Simulation summary

At the r²SCAN level, the fcc Pd(001) surface (5.9-Å-thick slab) shows a density of states within about 0.2 eV of the Fermi level of 2.126 states/eV per atom.
At the GGA-PBEsol level, B19 AuTi martensite shows a density of states within about 0.2 eV of the Fermi level of 0.970 states/eV per atom, a mean Fermi velocity of 3.200 10⁵ m/s, a spin polarisation near the Fermi level of 8.34 % and a largest spin moment on one atom of 0.395 μB. Experimentally, it has an ordered moment of 0.15 μB (orthorhombic Pmma, for Ti, neutron diffraction).
According to GGA-PBE, a (100) film of RuO2 (about 11 Å thick, with S for the outermost O) has a density of states within about 0.2 eV of the Fermi level of 0.597 states/eV per atom.
According to vdW-DF2, the Co$_{2}$Si$_{2}$Zr(100) surface (#139) (7.4-Å-thick slab) has a density of states within about 0.2 eV of the Fermi level of 1.005 states/eV per atom.
At the WC level, the MnP-type NiSi(100) surface (#62) (7.7-Å-thick slab) (remark: doubtful) shows a density of states within about 0.2 eV of the Fermi level of 0.567 states/eV per atom.
At the GGA-PBE level, a slab cut parallel to the (010) plane of CoFe (approx. thickness: 8 Å, orientation: {110} (parent cubic basis), substitution: Ru for outermost Fe) shows a density of states within about 0.2 eV of the Fermi level of 1.265 states/eV per atom, a spin polarisation near the Fermi level of -36.52 % and a largest spin moment on one atom of 2.593 μB.
According to WC, alpha-Fe has a density of states within about 0.2 eV of the Fermi level of 0.950 states/eV per atom, a mean Fermi velocity of 4.161 10⁵ m/s, a spin polarisation near the Fermi level of 44.95 % and a largest spin moment on one atom of 2.142 μB. As measured, it has an ordered moment of 2.175 μB (α, for Fe, 300 K, spin moment).
According to LDA, a slab cut parallel to the (10$\bar{1}$0) plane of AuCuSb$_{2}$ (thickness ~11 Å, Ag replacing the outermost Sb atoms) (remark: doubtful) has a density of states within about 0.2 eV of the Fermi level of 0.343 states/eV per atom.
According to GGA-PBEsol, the (001) surface of Pt (Fm-3m) (11.8 Å film) has a density of states within about 0.2 eV of the Fermi level of 1.785 states/eV per atom.
At the GGA-PBEsol level, the FeRu(110) surface (#123) (7.3-Å-thick slab) (remark: doubtful) shows a density of states within about 0.2 eV of the Fermi level of 1.556 states/eV per atom.
According to r²SCAN, the Nb$_{2}$W$_{3}$(010) surface (#69) (6.8-Å-thick slab) has a density of states within about 0.2 eV of the Fermi level of 0.986 states/eV per atom.
At the rev-vdW-DF2 level, the GeIr(001) surface (#62) (9.4-Å-thick slab) (remark: doubtful: the average over energy may be far from the value at the Fermi level itself, and can even change the other way) shows a density of states within about 0.2 eV of the Fermi level of 0.409 states/eV per atom.
According to GGA-PBEsol, a (001) film of WSi2 (about 8 Å thick, with Ge for the outermost Si) has a density of states within about 0.2 eV of the Fermi level of 0.583 states/eV per atom.
At the GGA-PBE level, the (111) surface of AuCu3-type YIn3 (Pm-3m) (10.5 Å film) (remark: doubtful) shows a density of states within about 0.2 eV of the Fermi level of 0.483 states/eV per atom.
At the PBE+D3(BJ) level, rhombohedral CeLaTeI2 (R3m) shows a density of states within about 0.2 eV of the Fermi level of 1.459 states/eV per atom, a spin polarisation near the Fermi level of 67.14 % and a largest spin moment on one atom of 1.048 μB.
According to GGA-PBEsol, the WC-type NW(11$\bar{2}$0) surface (10.0-Å-thick slab) has a density of states within about 0.2 eV of the Fermi level of 0.446 states/eV per atom.
At the optB88-vdW level, an atomically thin sheet of 1T-Se$_{2}$Ta (#164) (1-layer) shows a density of states within about 0.2 eV of the Fermi level of 0.599 states/eV per atom.
At the r2SCAN+rVV10 level, FeMnP$_{2}$S$_{6}$ (#5) shows a density of states within about 0.2 eV of the Fermi level of 0.447 states/eV per atom, a spin polarisation near the Fermi level of -71.39 % and a largest spin moment on one atom of 4.312 μB.
At the GGA-PBEsol level, FeMoSi$_{2}$ (#4) shows a density of states within about 0.2 eV of the Fermi level of 0.790 states/eV per atom, a spin polarisation near the Fermi level of 3.85 % and a largest spin moment on one atom of 0.308 μB.
According to GGA-PBE, the ordered TiSi$_{0.5}$Ge$_{0.5}$(100) surface (#12) (11.1-Å-thick slab) has a density of states within about 0.2 eV of the Fermi level of 0.603 states/eV per atom.
According to r²SCAN, the Ni$_{3}$Te$_{2}$(010) surface (#11) (11.5-Å-thick slab) has a density of states within about 0.2 eV of the Fermi level of 0.822 states/eV per atom.
According to GGA-PBE, the Ag$_{2}$NiSn(100) surface (#129) (4.2-Å-thick slab) (remark: doubtful) has a density of states within about 0.2 eV of the Fermi level of 0.713 states/eV per atom.
At the LDA level, the N$_{2}$TaZr(010) surface (#12) (4.6-Å-thick slab) shows a density of states within about 0.2 eV of the Fermi level of 0.713 states/eV per atom.
According to WC, AgTa (#129) has a density of states within about 0.2 eV of the Fermi level of 0.822 states/eV per atom and a mean Fermi velocity of 4.156 10⁵ m/s.
At the GGA-PBE level, the orthorhombic PtSi(100) surface (11.3-Å-thick slab) shows a density of states within about 0.2 eV of the Fermi level of 0.289 states/eV per atom.
According to AM05, a slab cut parallel to the (001) plane of N$_{2}$OZr$_{2}$ (~8 Å thick, indexed on the ordered crystal's axes, outermost O replaced by Se) has a density of states within about 0.2 eV of the Fermi level of 0.099 states/eV per atom.
According to r²SCAN, the (100) surface of WTi5C6 (C2/m) (12.8 Å film) has a density of states within about 0.2 eV of the Fermi level of 0.210 states/eV per atom.
According to r²SCAN, the C$_{3}$Hf$_{2}$Zr(001) surface (#71) (14.6-Å-thick slab) has a density of states within about 0.2 eV of the Fermi level of 0.260 states/eV per atom.
At the GGA-PBE level, the (10-11) surface of hcp Rh (P63/mmc) (6.2 Å film) shows a density of states within about 0.2 eV of the Fermi level of 1.775 states/eV per atom.
According to GGA-PBEsol, the (110) surface of Ni2GeSi (Pmm2) (9.0 Å film) has a density of states within about 0.2 eV of the Fermi level of 0.289 states/eV per atom.
At the optB88-vdW level, BiIn (#216) (remark: doubtful) shows a density of states within about 0.2 eV of the Fermi level of 0.086 states/eV per atom.
At the GGA-PBEsol level, a slab cut parallel to the (001) plane of BNi (~9 Å thick) shows a density of states within about 0.2 eV of the Fermi level of 0.285 states/eV per atom.